CrOCl [Pmmn] by r2SCAN+D3, Reuss's bound, as under hydrostatic pressure → K0 29 GPa; vs measured: bulk modulus = 29 GPa (orthorhombic FeOCl-type layered ambient phase, single crystal, single-crystal x-ray diffraction in diamond anvil cell)
zinc-blende boron nitride by PBE+D3 → K0 381 GPa; vs measured: bulk modulus = 369 GPa (cubic)
rhombohedral antimony telluride by PBE+D3 → K0 39 GPa; vs measured: bulk modulus = 36.1 GPa (alpha, rhombohedral, powder, equation of state from earlier experiments)
2H-zinc sulfide by r2SCANh → K0 79 GPa; vs measured: bulk modulus = 80 GPa (energy-dispersive x-ray diffraction in a diamond anvil cell)
TmZn [Pm-3m] by optB88-vdW → K0 68 GPa; vs measured: bulk modulus = 70.7 GPa (300 K)
wurtzite cadmium sulfide [P63mc, hexagonal] by OFR2 → K0 62 GPa; vs measured: bulk modulus = 59 GPa
Hf2SnC MAX phase [P63/mmc] by PBE+D3 → K0 148 GPa; vs measured: bulk modulus = 169 GPa (MAX phase)
rock-salt MgS [Fm-3m] by SCAN → K0 81 GPa; vs measured: bulk modulus = 78.9 GPa (powder, high-pressure equation of state)
samarium aluminate perovskite by GGA-PBEsol → K0 193 GPa; vs measured: bulk modulus = 198 GPa (perovskite, isotropic aggregate)
CaTi2O4-type magnesium chromite by PBEsol, Reuss's bound at 300 K, on the crystal relaxed again in that → K0 190 GPa; vs measured: bulk modulus = 185.4 GPa (with its pressure derivative fixed at 4, by x-ray diffraction under pressure)
B1 rubidium chloride by rev-vdW-DF2 → K0 17 GPa; vs measured: bulk modulus = 15.6 GPa (ultrasonic)
stibnite (antimony trisulfide) by AM05, Reuss's bound, as under hydrostatic pressure → K0 15 GPa; vs measured: bulk modulus = 27.2 GPa (300 K, synchrotron powder XRD)